First-principles data

## SnCSi3 in Cm
DFT-HSE06 results
calculated band gap Eg: 0.00 eV

## AlGaO2 in Cc
B3LYP results
calculated band gap Eg: 4.08 eV

## sulphur in C222_1
HSE06+D3 results
V/N: 28.1 Å³ per atom
experiment: S (Fddd): volume 25.78 Å³/atom (diffraction)

## InN2Sc in Pmmn
DFT-r2SCAN results
a: 3.253 Å
lattice constant b: 4.587 Å
unit cell dimension c: 6.435 Å
crystal density: 6.495 g/cm^3
mean nearest-neighbour distance: 2.252 Å

## La2MgO6Zr in R-3
DFT-r2SCAN results
lowest Γ-point phonon frequency excluding acoustic modes (imaginary reported as negative): -41.37 1/cm

## AgInS4Si in I-4
mBEEF results
E_form: -0.63 eV/atom

## Hf6Se3Te in Amm2
r2SCAN+rVV10 results
remark: doubtful: two programs disagree under rVV10
unit cell dimension c: 17.45 Å

## GeLa2Pd3 in R-3m
DFT-r2SCAN results
lowest Γ-point phonon frequency excluding acoustic modes (imaginary reported as negative): 74.39 1/cm

## YLaAl2Si2 in P-3m1, on the lattice of CaLaAl2Si2
WC results
density of states within about 0.2 eV of the Fermi energy: 0.277 states/eV per atom

## sodium tetrachloroindate in I-4
DSH results
calculated minimum vertical band gap: 7.735 eV

## Cd3Hg2Se7Zn2 in R3m
DFT-r2SCAN results
conduction-band effective mass: 0.05 m_e

## BHf2Se in R3m
optB88-vdW results
calculated band gap Eg: 0.00 eV

## Al2PSb in R3m, at 2 GPa
PBE0-1/3 results
calculated band gap Eg: 1.99 eV

## Ag3NaSe4Zr in P-43m
SCAN results
orientationally averaged effective hole mass (harmonic average): 0.639 m_e

## AlCuF6 in R-3
SOGGA11 results
magnetization M: 0.25 μB/atom

## CdCl6CsSc in P312
DFT-r2SCAN results
remark: doubtful
orientationally averaged effective hole mass (harmonic average): 6.642 m_e